Calculated properties

formula, symmetry, case, observed, method, remark, result
CoAg2Cu intermetallic, No. 25, biaxially strained by -1.5% in the (001) plane, -, EAM (force field), -, energy relative to the unstrained structure 3.189 meV/atom; average in-plane stress (tensile positive) -2.353 GPa
rock-salt LaSb, No. 225, -, -, PBE, -, "near-Fermi-level density of states (DOS, window half-width ≈ 0.2 eV) 0.134 states/eV per atom; G_H 30.31 GPa; polycrystalline Young's modulus (Hill) 76.48 GPa; c11 130.4 GPa; c12 14.97 GPa; c44 19.10 GPa"
GaAlP2, P-4m2, -, -, PBEsol, -, V/N 20.3 Å3/atom
AlN (aluminum nitride), No. 216, biaxially strained by -0.8% in the (110) plane, "unstrained AlN (wurtzite, P63mc): refractive index 2.15 (300 K, infrared); unstrained AlN (zinc blende, F-43m): electronic permittivity 4.2", PBE+D3(BJ), -, "orientationally averaged electronic relative permittivity ε_r,∞ 4.560; orientationally averaged refractive index in the long-wavelength limit 2.135"
WPI, -, "sheet, +1.5% biaxial strain in its plane", -, LDA, doubtful, electron work function 3.34 eV
orthorhombic CaTiO3, Pnma, +2% biaxial strain in the (001) plane, "CaTiO3 (perovskite, Pnma): a = 3.83 Å (idealised pseudocubic cell; true cell orthorhombic below 900 C, on the paper's own axes); unstrained CaTiO3 (Pnma): density 4.1 g/cm³ (293 K)", r2SCAN, -, unit-cell parameter a 5.570 Å; length of lattice vector b 7.792 Å; c 5.293 Å; volumetric mass density 3.930 g/cm3; ⟨d_NN⟩ 2.047 Å; distance from titanium to the closest atom in its first coordination shell 1.962 Å
CdO4SiZn, No. 74, -, -, PBEsol, -, E_f -1.75 eV/atom
VMoAs2 (vanadium molybdenum arsenide), No. 187, -, -, PBEsol, -, "near-Fermi-level density of states (DOS, window half-width ≈ 0.2 eV) 1.019 states/eV per atom"
CoNiSi2, P4/mmm, -2.4% biaxial strain in the (100) plane, -, GFN1-xTB (tight binding), without LO-TO splitting, highest-frequency Γ mode without LO–TO splitting 338 cm⁻¹
SSe3Ti2, -, "free-standing 2D crystal, in-plane strain: +3%, biaxial", -, PBE, -, energy relative to the unstrained structure 18.10 meV/atom; avg. in-plane σ_2D (tension > 0) 2.667 N/m
W3SnS8 (tungsten tin sulfide), No. 44, -, -, GFN1-xTB (tight binding), -, "near-Fermi-level density of states (DOS, window half-width ≈ 0.4 eV) 0.133 states/eV per atom"
ReO3-type O3W, -, biaxially strained by -1% in the (110) plane, -, CHGNet 0.3.0 (machine-learned potential), -, lowest Γ-point phonon frequency excluding acoustic modes (imaginary reported as negative) -163.3 cm⁻¹
Sn3N4 (tin nitride), No. 176, optimized under 20 GPa with P63 as input, "Sn3N4 (γ, spinel, Fd-3m) at ambient pressure: band gap 1.55 eV", mBJ, -, calculated lowest direct bandgap 2.479 eV
NiO (nickel oxide), No. 136, -, "NiO (cubic, Fm-3m): density 6.67 g/cm³ (298 K)", PBE, -, volumetric mass density 5.201 g/cm3; ⟨d_NN⟩ 1.920 Å; unit-cell parameter a 5.556 Å; c 3.090 Å; mean bond length between the Ni site and its 4 nearest neighbours 1.946 Å
Mo2N8NbTaZr4, No. 42, biaxially strained by +3% in the (001) plane, -, PBEsol, -, distance from Nb to its farthest first-shell neighbor 2.244 Å; perpendicular strain ε_⊥ along the (001) normal -1.982 %
BaNi2B2O7, Cmcm, -, -, PBE+U, -, unit-cell parameter a 11.73 Å; length of lattice vector b 8.774 Å; c 5.859 Å
ScGaAlInO6, R3, -, -, PBE, -, unit-cell parameter a 5.170 Å; c 15.37 Å; volumetric mass density 4.937 g/cm3; ⟨d_NN⟩ 1.988 Å
AlGa3O6 (aluminum gallium oxide), No. 8, biaxially strained by +0.75% in the (001) plane, -, PET-MAD-S 1.6+D3(BJ) (machine-learned potential), -, energy relative to the unstrained structure 1.380 meV/atom; average in-plane stress (tensile positive) 2.863 GPa
In3GaSe4 (indium gallium selenide), No. 8, -, -, r2SCAN+D3(BJ)-ATM, -, effective mass of electrons 0.13 m_e
cubic perovskite BaO3Ti, -, -, "band gap 3.41 eV (thermal gap from high-temperature equilibrium conductivity (above 600 C), conductivity minimum vs PO2)", optB88-vdW, -, calculated energy gap 1.74 eV
Bi2Te2Se, R-3m, -1.5% biaxial strain in the (0001) plane, "Bi2Te2Se (R-3m): highest zone-centre phonon 155 cm⁻¹ (at 10 K, by Raman scattering, on a single crystal)", GFN1-xTB (tight binding), without LO-TO splitting, highest-frequency Γ mode without LO–TO splitting 183 cm⁻¹
brucite-type CdH2O2, -, uniaxially strained by -1.5% along [0001], "unstrained CdH2O2 (P-3m1): refractive index 1.7 (at 589 nm, along c)", r2SCAN+D3(BJ)-ATM, -, "lowest Γ-point phonon frequency excluding acoustic modes (imaginary reported as negative) 249.0 cm⁻¹; orientationally averaged electronic relative permittivity ε_r,∞ 3.261; orientationally averaged refractive index in the long-wavelength limit 1.806; birefringence (n_e − n_o) -0.160"
BrMoTe4, -, "free-standing 2D crystal, uniaxial strain ε_yy = +1%, y in-plane and ⊥ shortest lattice vector", -, PBE, -, ionization potential (IP) 4.92 eV
AsSSbTe2, No. 160, -, -, PBE+D3(BJ), -, V/N 26.0 Å3/atom